Formula, Space group, System, Functional, Remark, Result, experiment
As4Al2NSb5, Pm, -, DFT-HSE06, -, calculated energy band gap 0.00 eV, -
LiNaTa2O6, Amm2, -, MACE-MPA-0 (machine-learned potential), -, cell volume per atom 12.7 Å3/atom, -
monoclinic Pt₂AgAuGa₄, Pm, "+2% (010) biaxial strain, out-of-plane dimension fixed", DFT-r2SCAN, doubtful, elastic strain energy 11.19 meV per atom, -
full-Heusler MnFe₂Si, -, (001) in-plane biaxial strain of -1.5%, PBEsol+DMFT, -, calculated energy band gap 0.00 eV, -
orthorhombic Ca₂CdPBi, Cmc2₁, -, SCAN+rVV10, -, strong-absorption onset (α = 10 μm⁻¹) 1.871 eV; reflectance at 589 nm 40.56 %; n(589 nm) 4.384; k (589 nm) 0.718; n(193 nm) 1.098; k (193 nm) 1.829, -
tetragonal Y₂Mn₃CoPb₄, P4̄m2, -, DFT-r2SCAN, not the ground state, "D_calc 8.754 g/cm3; mean nearest-neighbour distance 2.856 angstrom; ⟨d_NN⟩ (Pb site, 5-fold coordination) 2.769 angstrom", -
rhombohedral Ru₅Ir₂Ni, R3̄m, fixed Ru₅Co₂Ni cell, DFT-r2SCAN, -, D(E) averaged from about 0.2 eV below to about 0.2 eV above E_F 1.380 states/eV per atom, -
tetragonal MgLaIrGe₂, I4̄m2, -, rMGGAC, -, calculated energy band gap 0.00 eV, -
monoclinic Ag₂MgSiS₂Se₂, C2, -, DFT-r2SCAN, -, m_e* 0.21 m_0, -
tetragonal Ni₃Cu₅, P4mm, "ε_[110] = +2%, uniaxial", DFT-PBEsol, -, D(E) averaged from about 0.2 eV below to about 0.2 eV above E_F 0.961 states/eV per atom; elastic strain energy 2.301 meV per atom; stress along the uniaxial loading direction (positive for tension) 3.297 GPa, -
Ge₂SeTe, -, "two-dimensional structure, -1.5% in-plane biaxial strain", vdW-DF-cx, doubtful, EA 3.51 eV, -
tetragonal Ba₅Sb₂OSe, P4/mmm, -, PBEsol+D3(BJ), -, cell volume per atom 34.7 Å3/atom, -
rhombohedral TiNb₅C₃, R3, -, PET-OMat-S (machine-learned potential), -, ΔE_f -0.53 eV per atom, -
Sb3AlN2As2, P3m1, -, DFT-r2SCAN, -, ΔE_f 0.01 eV per atom, -
hexagonal gadolinium scandium oxide, P6₃/mmc, -, TPSSh, -, calculated energy band gap 4.06 eV, -
monoclinic LaAg₂BiS₄, P2/m, -, MACE-MPA-0 (machine-learned potential), without LO-TO splitting, top zone-centre optical mode 263 cm^-1, -
rhombohedral LuFe₂O₄, R3̄m, -, DFT-r2SCAN, -, cell volume per atom 12.2 Å3/atom, volume = 12.34 Å³/atom (diffraction)
L12 TiRh₃, -, "+5.4% shear, axes [110] and [001]", DFT-r2SCAN, -, mean nearest-neighbour distance 2.653 angstrom; minimum first-shell distance around Rh 2.653 angstrom; maximum distance from Rh to its first-shell neighbors 2.757 angstrom, -
rhombohedral Ge₂O₃, R3̄, -, rev-vdW-DF2, -, ΔE_f -1.61 eV per atom, -
CrPt2Cd, P4/mmm, -, DFT-r2SCAN, -, cell volume per atom 15.7 Å3/atom, -
Sc4H11F, Cm, -, DFT (LDA), doubtful: it includes the strain energy of another functional's geometry, ΔE_f -1.02 eV per atom, -
tetragonal MnBeZn₂S₄, I4̄2m, -, DFT-r2SCAN, -, net spin moment 0.62 μB/atom, -
tetragonal calcium titanium trioxide, I4/mcm, "ε_[100] = +2.4%, uniaxial", DFT-r2SCAN, doubtful, directionally averaged hole effective mass (harmonic mean) 1.891 m_0, -
orthorhombic VFeCoNi, Pmmm, -, WC, doubtful, D(E) averaged from about 0.2 eV below to about 0.2 eV above E_F 0.578 states/eV per atom; average v_F 2.959 10⁵ m/s; spin polarization around the Fermi energy -47.09 %; highest spin moment of any atom 1.701 μB, -
W3Pd2, I4/mmm, +2% biaxial strain in the (110) plane, EAM (force field), -, cell volume per atom 16.9 Å3/atom, -
ilmenite-type ZnSiO3, R-3, -, DFT-PBEsol, -, calculated E_g^dir 4.076 eV, -
trirutile Ta₂VO₆, -, -, DFT-r2SCAN, not the ground state, cell volume per atom 11.6 Å3/atom, volume = 11.05 Å³/atom (diffraction)
CuAu-ordered Ga₂PAs, P4̄m2, (001) in-plane biaxial strain of -2%, DFT-PBEsol, "doubtful: the k-mesh, or the interpolation on it, may be too coarse", static dielectric constant 13.9, -
tetragonal ScRhAuSn, I4̄m2, -, PET-OMat-S (machine-learned potential), -, ΔE_f -0.63 eV per atom, -
tetragonal Rb₄KNaLi₂Te₄, I4̄2m, fixed Rb₄NaAgLi₂Te₄ cell, TPSSh, -, calculated energy band gap 3.15 eV, -
Na2Li2CaBi2, R-3m, -, DFT-PBEsol, -, cell volume per atom 26.1 Å3/atom, -
tetragonal ZrVCu₂Pb₄, P4mm, -, DFT-PBEsol, -, D(E) averaged from about 0.2 eV below to about 0.2 eV above E_F 0.665 states/eV per atom; spin polarization around the Fermi energy 23.69 %; C11 111.7 GPa; C12 59.59 GPa; C13 63.15 GPa; C33 120.0 GPa, -